Computed values

With HSE06@PBE, we obtain for ordered In₀.₅Al₀.₅P(100) surface in P-4m2 (slab thickness = 14.0 Å) a calculated band gap Eg of 1.67 eV. In the lab, In0.5Al0.5P (zincblende random alloy, F-43m) shows a smallest direct gap of 2.6 eV (film, low-temperature optical absorption).